First-principles data

NaNbO3 [R3c]
functional: GGA-PBE
density: 4.420 g/cm³
mean distance to the nearest neighbour: 2.001 Å
lattice constant a: 5.541 Å
lattice constant c: 13.90 Å
mean distance from the Na site to its 6 nearest neighbours: 2.495 Å
lab value: a = 5.481, c = 13.685 Å (12 K, neutron powder diffraction); NaNbO3 (lueshite, Pbcm): density = 4.44 g/cm³

rhombohedral Pb₂SSe [R-3m]
functional: HSE
calculated smallest direct gap: 0.891 eV
lab value: PbS0.5Se0.5 (alloy, Fm-3m): band gap = 0.33 eV (300 K)

orthorhombic KScTi₂O₆ [Pmm2]
functional: SevenNet-0 (machine-learned potential)
lowest optical phonon at the zone centre (negative if imaginary): -87.21 cm⁻¹

Re2S3Se [Pm], on the lattice of W2S3Se
functional: PBE+D3(BJ)
mean distance to the nearest neighbour: 2.414 Å
mean distance from the Re site to its 6 nearest neighbours: 2.445 Å

orthorhombic Na₄Mg₂SeS₃ [Fmm2], +4.5% uniaxial deformation along [010], cell otherwise fixed
functional: GGA-PBEsol
energy relative to the unstrained cell: 7.000 meV/atom
uniaxial stress, positive in tension: 2.162 GPa

trigonal BAlN₂ [P3m1]
functional: SevenNet-0 (machine-learned potential)
energy of formation: -0.98 eV per atom

ReSeS [P-6m2], on the lattice of WSeS
functional: PBE+D3(BJ)
net moment: 0.05 μB per atom

rhombohedral Nb₇Co₆ [R-3m], (0001)-plane biaxial strain: +2%
functional: r²SCAN
density of states within about 0.4 eV of the Fermi level: 0.985 states/eV per atom

trigonal Pb₂HgI₆ [P3m1]
functional: GLLB-SC
hole mass (harmonic mean over directions): 0.933 m_e

cubic Li₆MnCl₈ [Fm-3m]
functional: HSEsol
calculated band gap: 5.38 eV

rhombohedral In₃Ga₂P₃As₂ [R3m], 1 GPa
functional: BLYP
remark: doubtful: the gap is so narrow that the bands may be crossed or inverted
calculated smallest direct gap: 0.089 eV

SnGeS4, sheet
functional: HSE
ionization potential: 7.16 eV

tetragonal In₄PSb₃ [P-4m2]
functional: DFT-LDA
shear modulus (Hill average): 24.22 GPa
Young's modulus (Hill average): 62.76 GPa
elastic constant C11: 88.39 GPa
elastic constant C12: 25.22 GPa
elastic constant C13: 40.08 GPa
elastic constant C33: 72.46 GPa

monoclinic PtMoSe₂Te₂ [Pm]
functional: r²SCAN+rVV10
lattice constant a: 5.846 Å
lattice constant b: 3.640 Å
lattice constant c: 6.784 Å
density: 8.115 g/cm³
mean distance to the nearest neighbour: 2.563 Å
β of the conventional cell: 93.29 °

CdSn₃O₄, freestanding sheet
functional: GGA-PBE
remark: doubtful
ionization potential: 5.06 eV

TaVMo₂Se₈, freestanding sheet
functional: r²SCAN
remark: doubtful
work function: 5.72 eV